Compound  Space group  System  Theory  Result  expt.
Al4SnO7  C2/c  -  r2SCAN+rVV10  theoretical density 3.62 g cm⁻³; energy relative to competing phases 153 meV/atom; E_coh 6.10 eV/atom  -
Ca8TaNb7O24(O2)4  P1  -  DFT (r2SCAN)  E_form -2.9 eV/atom  -
Ca2MoO4  Pbca  -  hybrid DFT (HSE06)  average volume per atom 13 Å³ per atom  -
Ag2HfS3  Cmce  -  DFT (r2SCAN)  calculated minimum vertical gap between the valence and conduction bands 1.65 eV  -
Ba2Al7Si  P4mm  -  DFT (r2SCAN)  charge-current spin polarization Pj (majority spin positive) 0.00 %; ωp,min over all directions 1.66 eV; plasma frequency maximized over polarization directions 4.56 eV; ρ × λ 25.9 10⁻¹⁶ Ω m²; ρλ along the best axis 18.8 10⁻¹⁶ Ω m²; product of bulk resistivity and mean free path along the least favourable axis 105.9 10⁻¹⁶ Ω m²  -
K2NiF4-type Ba2SnO4  -  -  DFT (r2SCAN)  average volume per atom 16 Å³ per atom  volume 16.17 Å³/atom (diffraction)
BiSb2Te3  P-3m1  -  hybrid DFT (HSE06)  calculated energy band gap 0.0 eV  -
CuZr2S4  Fd-3m  (100) surface  RPBE  ΔE_ads of undissociated NH3 at the RPBE level -0.79 eV  -
K4BaNb5O15  C2/m  -  DFT (r2SCAN)  compression modulus 193 GPa  -
ZnGa9As9S  R3m  -  r2SCAN+rVV10  shear elastic modulus 46 GPa; Young's modulus 115 GPa  -
Ca3Mo2O7  Cc  (100) surface  r2SCAN+U  E_ads(NH3) on a metal or metalloid ion -0.79 eV  -
alpha-OsP4  -  -  hybrid DFT (HSE06)  calculated energy band gap 1.3 eV  band gap 0.4 eV (r, CdP4 type, powder, 300 to 500 K, thermal gap, twice the resistivity activation energy, resistivity vs temperature)
RbMo3Se3  P6_3/m  -  DFT (r2SCAN)  net magnetic moment μ 0.0 μB/atom  -
Cu3PSe2S2  Pmn2_1  -  hybrid DFT (HSE06)  net magnetic moment μ 0.0 μB/atom  -
MgTa2N3  P6_3/mcm  (11-20) face  the study of adsorption in HSE06 (starting from r2SCAN's structures)  O adsorption energy (HSE06) -2.806 eV  -
monazite-type YPO4  -  -  hybrid DFT (HSE06)  calculated energy band gap 7.6 eV  YPO4 (I41/amd): optical gap 8.55 eV (powder, 7 K, exciton peak in VUV luminescence excitation spectrum)